Computed values

When BaCo$_{2}$F$_{6}$ (P-31m, trigonal) (+1.6% uniaxial strain along [11-20]) is calculated with MACE-MPA-0 (machine-learned potential) (remark: without LO-TO splitting), the ω$_{max}$(Γ) is 406 1/cm. We ran PET-OMAD-S (machine-learned potential) on Cs$_{2}$TlCl$_{5}$ (I4mm, tetragonal) and found that its average volume per atom is 35.6 Å^3/atom. Measurements on Cs2TlCl5 (Pnma) find a volume of 32.49 Å³/atom (diffraction). When KNaOsO$_{4}$ (I-4, tetragonal) is calculated with optPBE-vdW, the E$_{form}$ is -1.50 eV per atom. We ran r2SCAN on Mg3Hf3Ir3InGa2 (Imm2) (remark: doubtful) and found that its effective mass of electrons is 1.21 m_0.